- orthorhombic Y₁₁Ni₄In₉ (space group Cmmm): DFT-PBE calculated lowest unoccupied minus highest occupied band energy on the Brillouin-zone sampling grid (can exceed the band gap, 0 if smaller than 0.1 eV) 0.00 eV
- NbRu2Al (space group Fm-3m): RPBE volume 15.1 Å3/atom; vs experiment: volume 14.43 Å³/atom (diffraction)
- orthorhombic W₃Mo₂ (space group Fmmm), ε_biax = -3% in the (001) plane, all other strains zero: DFT-PBEsol (remark: doubtful) E(ε) − E(0) 68.53 meV/atom
- monoclinic Ru₂PtNi (space group P2/m): MACE-MPA-0 (machine-learned potential) lowest zone-center optical phonon frequency (negative if imaginary) 66.45 cm^-1
- ZrTi7N4 (space group Cm): PW91 formation energy per atom -1.47 eV per atom
- rhombohedral La₂Au₄AgPb (space group R3̄m): DFT-PBE a 5.132 Å, cell parameter along the c axis 25.23 Å, calculated density 11.95 g cm⁻³, average nearest-neighbor distance 3.071 Å
- tetragonal lithium gallate (space group P4/mmm): DFT (LDA) (remark: doubtful) calculated VBM–CBM gap 1.48 eV; vs experiment: LiGaO2 (Pna21): band gap 5.2 eV
- rock-salt lead selenide (space group Fm3̄m), -3% axial strain in the [111] direction: PET-OMAD-S (machine-learned potential) volume 28.3 Å3/atom; vs experiment: unstrained PbSe (Fm-3m): volume 28.67 Å³/atom (298 K, diffraction)
- orthorhombic NbVSiGe (space group Pmm2), under 10 GPa: DFT-PBEsol a 3.078 Å, unit-cell edge length b 7.904 Å, cell parameter along the c axis 4.634 Å, calculated density 7.205 g cm⁻³, average nearest-neighbor distance 2.544 Å
- gallium selenide, atomically thin sheet: DFT-HSE06 calculated min. direct gap 2.918 eV
- orthorhombic SnGeO₄ (space group Pmn2₁), +0.5% axial strain in the [100] direction: DFT-PBE volume 11.1 Å3/atom
- tetragonal YCo₂Si₂ (space group I4/mmm): DFT (LDA) DOS near EF (about ±0.2 eV) 0.568 states/eV per atom
- monoclinic PtPdAu₂ (space group P2/m): PET-MAD-S 1.6 (machine-learned potential) formation energy per atom -0.01 eV per atom
- cubic rubidium calcium bromide: DFT-r2SCAN lowest zone-center optical phonon frequency (negative if imaginary) 11.44 cm^-1
- orthorhombic LiBiWO₆ (space group Imma), using the LiSbWO₆ cell parameters: DFT-PBEsol hole effective mass mh* harmonically averaged over directions 2.284 mₑ
- hcp Cu (space group P63/mmc), -1.2% biaxial strain in the (11-20) plane: PET-OMat-S (machine-learned potential) (remark: without LO-TO splitting) highest-frequency Γ mode without LO–TO splitting 257 cm^-1
- monoclinic Ga₄GeS₈ (space group C2/m): PBE+D3(BJ) hole effective mass mh* harmonically averaged over directions 1.159 mₑ
- 3R-copper indium oxide, +1.6% (101̄0) biaxial strain: PET-MAD-S 1.6 (machine-learned potential) E(ε) − E(0) 5.586 meV/atom, mean in-plane stress (negative in compression) 4.040 GPa
- monoclinic YInGa₂Al₂P₆ (space group Cm): DFT (LDA) conduction-band effective mass 0.21 mₑ
- rhombohedral CdZnS₂ (space group R3m): DFT-PBEsol calculated min. direct gap 1.260 eV
- AlB2-type zirconium diboride, +3.6% axial strain in the [112̄0] direction: DFT-PBE DOS near EF (about ±0.2 eV) 0.110 states/eV per atom, E(ε) − E(0) 20.01 meV/atom, σ (uniaxial, tension positive) 17.06 GPa
- cubic platinum silicide (space group P2₁3), using the CoSi cell parameters: DFT-PBEsol average nearest-neighbor distance 2.256 Å, Pt-site bond length averaged over the 13 nearest neighbours 2.532 Å
- monoclinic TiMoPt₂Ni₂ (space group C2/m): DFT-PBE volume 14.1 Å3/atom
- full-Heusler FeCo₂Si: DFT-PBEsol average vF 2.535 10⁵ m/s, Voigt–Reuss–Hill shear modulus 84.34 GPa, polycrystalline Young's modulus (Hill) 225.7 GPa, stiffness matrix element C11 280.7 GPa, stiffness matrix element C12 207.6 GPa, stiffness matrix element C44 146.0 GPa
- monoclinic SnGeSi₂O₈ (space group C2), uniaxial strain ∥ [100]: +1.6%, transverse dimensions constant: DFT-r2SCAN hole effective mass mh* harmonically averaged over directions 3.423 mₑ
- rhombohedral Ta₂Nb₂WB₅ (space group R3̄m): DFT-PBE formation energy per atom -0.57 eV per atom
- rock-salt lanthanum nitride, +1.2% axial strain in the [001] direction: DFT-PBEsol volume 18.2 Å3/atom; vs experiment: unstrained LaN (Fm-3m): volume 18.30 Å³/atom (diffraction)
- monoclinic Si₅GeN₈ (space group Cc), +6.75% shear deformation between [001] and [010]: PBE+D3(BJ) (remark: doubtful) hole effective mass mh* harmonically averaged over directions 1.423 mₑ
- Ba3GeO5 (space group I4/mcm), +1% biaxial strain in the (001) plane: DFT-PBE calculated VBM–CBM gap 2.84 eV
- cubic magnesium sulfide (space group F4̄3m): DFT-PBE Poisson's ratio (Voigt–Reuss–Hill average) 0.342, longitudinal sound velocity vl (polycrystalline) 6.363 km/s, transverse wave speed cT in a polycrystalline solid 3.120 km/s, θD^el 366.5 K
- CuAu-ordered InGaSb₂ (space group P4̄m2): DFT-PBE (remark: doubtful: the k-mesh, or the interpolation on it, may be too coarse) θD^el 188.5 K
- cubic stannous fluoride (space group Fm3̄m): DFT-PBE calculated density 5.087 g cm⁻³, average nearest-neighbor distance 2.552 Å, a 5.893 Å, smallest separation between any tin atom and another atom 2.552 Å; vs experiment: SnF2 (monoclinic, C2/c): density 4.87 g/cm³ (293 K)